Task: estimate the HSE result for tetragonal TiCo2Si2 (space group I4/mmm) (remark: without LO-TO splitting).
Answer: ω_max(Γ) 566 cm-1

Q: What does SevenNet-0+D3(BJ) (machine-learned potential) give for cubic SnSr6GeNF (space group F-43m) (remark: without LO-TO splitting)?
A: The ω_max(Γ) is 354 cm-1.

Q: What does r²SCAN give for tetragonal InTlK2Cl8 (space group I-4) (remark: without LO-TO splitting)?
A: The ω_max(Γ) is 314 cm-1.

Q: What does r²SCAN give for KAuC2 (space group P42/mmc) (-1.2% biaxial strain in the (001) plane) (remark: without LO-TO splitting)?
A: The ω_max(Γ) is 2092 cm-1.
When unstrained KAuC2 (P4/mmm) is measured, the highest zone-centre phonon is 1997 cm⁻¹ (powder, Raman).

Task: estimate the SevenNet-0 (machine-learned potential) result for Be2HgZnTe4 (space group P3m1) (remark: without LO-TO splitting).
Answer: ω_max(Γ) 450 cm-1

Q: What does PBEsol+D3(BJ) give for CSe2 (space group Cmce) (at 3 GPa) (remark: without LO-TO splitting)?
A: The ω_max(Γ) is 1224 cm-1.

Q: What does rVV10 give for trigonal Hf3STe5 (space group P3m1) (remark: without LO-TO splitting)?
A: The ω_max(Γ) is 251 cm-1.

Task: estimate the GGA-PBEsol result for tetragonal Ga2AlPAs2 (space group I-4m2) (+3% uniaxial strain along [100]) (remark: without LO-TO splitting).
Answer: ω_max(Γ) 377 cm-1

Task: estimate the GGA-PBEsol result for Sn4CGe3 (space group P-4m2) (remark: without LO-TO splitting).
Answer: ω_max(Γ) 419 cm-1

Q: What does GGA-PBEsol give for Si3C (space group Imm2) (-1.5% biaxial strain in the (001) plane) (remark: without LO-TO splitting)?
A: The ω_max(Γ) is 665 cm-1.

Q: What does GAM give for tetragonal KCsS (space group P4_2/mmc) (remark: without LO-TO splitting)?
A: The ω_max(Γ) is 166 cm-1.

Task: estimate the r²SCAN result for rhombohedral TaHf3N3 (space group R3m) (remark: without LO-TO splitting).
Answer: ω_max(Γ) 563 cm-1